Ir4Rh5Ni [P4/mmm], -0.5% uniaxial strain along [001] / mBEEF / density of states within about 0.2 eV of the Fermi level: 1.136 states/eV per atom
KTaSe2 [P63/mmc] / optB88-vdW / lowest optical phonon at the zone centre (negative if imaginary): 34.82 cm⁻¹
AlGaTe2 [Cm] / HSE06+D3 / computed band gap: 1.39 eV
CaLaZn [I4mm] / PBEsol+D3 (remark: doubtful: it includes the strain energy of another functional's geometry) / energy of formation: -0.10 eV per atom
CsHTe [P21/m] / HSE / computed band gap: 3.39 eV
Na2InNiF8 [P2/m] / HSE / net moment: 0.08 μB per atom
V2Cr2C3 [C2/m] / mBEEF / density of states within about 0.2 eV of the Fermi level: 0.640 states/eV per atom
ZrMo2S8 [P-3m1] / rev-vdW-DF2 (remark: without LO-TO splitting) / top optical phonon: 521 cm⁻¹
BaIrRh2In4 [R-3m] / DFT-LDA (remark: doubtful: it includes the strain energy of another functional's geometry) / energy of formation: -0.33 eV per atom
YCuP2Te6 [P-31c] / r2SCAN+D3(BJ) / volume: 30.3 Å³ per atom
MnFe5CoGe [P2/m], +2% biaxial strain in the (100) plane / PBEsol+DMFT / computed band gap: 0.00 eV
CeLaCd3Pb3 [P-4m2], +2.4% biaxial strain in the (100) plane / r²SCAN / energy relative to the unstrained cell: 7.259 meV/atom / mean in-plane stress, positive in tension: 1.726 GPa
D022 TaPd3 [I4/mmm], +2.4% uniaxial strain along [100], other dimensions held / r²SCAN / mean distance to the nearest neighbour: 2.790 Å / shortest distance from Ta to its first shell of neighbours: 2.789 Å / longest distance from Ta to its first shell of neighbours: 2.836 Å
BaAlBr6 [Fm-3m] / AM05 / energy of formation: -1.40 eV per atom
Ba3V2O7 [I4/mmm], no spin / SCAN+rVV10 (remark: doubtful: it includes the strain energy of another functional's geometry) / energy relative to the ferromagnetic start: 143.3 meV per V atom
In2TeS [Ima2], +2.4% biaxial strain in the (001) plane / rev-vdW-DF2 / volume: 30.6 Å³ per atom
Mg2HfPb [P4/mmm], +6.75% shear strain between [100] and [001] / HISS / computed band gap: 0.00 eV
HfTi3Se8 [C2/m] / GGA-PBEsol / volume: 21.5 Å³ per atom
Ca3BiClBr2 [P4/mmm] / SCAN / hole mass (harmonic mean over directions): 0.330 m_e
CuSn5Sb4 [I4/mmm] / GGA-PBEsol / density of states within about 0.2 eV of the Fermi level: 0.558 states/eV per atom
Ru13Sn3 [Pm-3m], on the lattice of Fe13Sn3 / OFR2 / computed band gap: 0.00 eV
C8H8OS2 [P-1], +0.5% biaxial strain in the (001) plane / GW (G₀W₀@r2SCAN) / computed band gap: 3.98 eV
SrAu2Ga2 [P4/nmm], at 2 GPa / HSEsol+SOC / volume: 20.2 Å³ per atom
HfTaMo2Ge2 [P4mm] / HSE / energy of formation: -0.35 eV per atom
Sr2Pt6Si [C2/m], -1.5% uniaxial strain along [100] / GGA-PBEsol / volume: 18.1 Å³ per atom
LaCr12 [I4/mmm] / GGA-PBEsol / computed band gap: 0.00 eV
MgAg2ZrSe4 [I-4], on the lattice of MgAg2TiSe4 / r²SCAN / mean electron mass: 0.71 electron masses
PbGe3Te4 [Cm] / DFT-LDA / computed band gap: 0.50 eV
LiBa2CuO4 [P4/mmm], on the lattice of LiSr2CuO4 / GGA-PBEsol (remark: doubtful) / computed band gap: 0.00 eV
WMo3Se8 [P-6m2], -3% biaxial strain in the (0001) plane, other dimensions held / MGGAC (remark: doubtful) / hole mass (harmonic mean over directions): 0.761 m_e
CuAlS2 [P42/m] / HSE / volume: 26.0 Å³ per atom [experiment: CuAlS2 (I-42d): volume = 18.38 Å³/atom (diffraction)]
CsLiGeF6 [P312] / GGA-PBEsol / bulk modulus: 28 GPa